- BaSnS2 (P21/c): r2SCAN+rVV10 volumetric mass density 4.55 g/cm3, decomposition energy (negative if stable) 36 meV per atom, cohesive energy 4.46 eV per atom [lab value: density = 4.65 g/cm³ (monoclinic, calculated from X-ray cell)]
- YF3 (Cmcm): r2SCAN ΔHf -4.46 eV per atom [lab value: YF3 (Pnma): formation enthalpy = -1718.8 kJ/mol (298 K)]
- K2As3 (Fmmm): r2SCAN calculated VBM–CBM gap 0.62 eV
- Y2Si2O7 (P21/c): r2SCAN cell volume per atom 11.5 Å³ per atom [lab value: Y2Si2O7 (C2/m): volume = 12.91 Å³/atom (100 K, diffraction)]
- Sc3Ni2Al3Ge (P-6): r2SCAN ΔHf -0.75 eV per atom
- Ba2ZrSe4 (I4/mmm): r2SCAN+rVV10 volumetric mass density 5.18 g/cm3, cohesive energy 5.08 eV per atom
- Na3Mn2SbO6 (C2/m): r2SCAN+U calculated Eg^dir 1.80 eV
- BaFe2TeSe2 (Pm): r2SCAN cell volume per atom 27.2 Å³ per atom